Simulation summary

| compound | space group | system | method | result | experiment |
|---|---|---|---|---|---|
| tetragonal Ba12Al14O33 | I-4 | - | r2SCAN meta-GGA | density 4.18 g/cm³; energy above competing phases 47 meV/atom; cohesive energy 6.06 eV/atom | - |
| α-AgGaO2 | R-3m | - | RPA on RPBE's orbitals, for r2SCAN+rVV10's lowest face | surface energy by the RPA 0.86 J/m² | - |
| Y3InTe2 | Immm | (103) surface | r2SCAN+rVV10 | surface energy 0.76 J/m2 | - |
| triclinic Hf7ZrO16 | P1 | - | r2SCAN meta-GGA | bulk modulus 220 GPa | - |
| (310) tetragonal Pb3SnTe4 surface | P4/mmm | - | r2SCAN+rVV10 | surface energy 0.39 J/m2 | - |
| rhombohedral MnFe3Si4 | R3 | point defect N(i) | r2SCAN meta-GGA | binding energy of one added N atom -1.77 eV; volume that one added N atom takes up 9.8 Å³; change of the cell's net moment with one N atom added -0.90 μB | - |
| (001) tetragonal ScMn4Al8 surface | I4/mmm | - | r2SCAN meta-GGA | surface energy 1.73 J/m2 | - |
| Hf3Co | Cmcm | - | DFT (PBEsol) | shear modulus 40 GPa; Young's modulus 108 GPa | - |
| hexagonal InTe | P6_3/mmc | - | r2SCAN+rVV10 | density 5.58 g/cm³; energy above competing phases -40 meV/atom; cohesive energy 2.99 eV/atom | InTe (tetragonal, I4/mcm): density 6.29 g/cm³ |
| beta-GeS2 | P2_1/c | - | DD-r2SCANH with spin-orbit coupling | excess of the least direct gap over the band gap by DD-r2SCANH 0.00 eV | - |
| monoclinic La2BiO5 | P2_1/c | - | HSE06 hybrid DFT | calculated band gap 0.00 eV | - |
| orthorhombic Zr3N4 | - | - | evGW0 | calculated band gap 1.99 eV | band gap 1.8 eV (optical absorption) |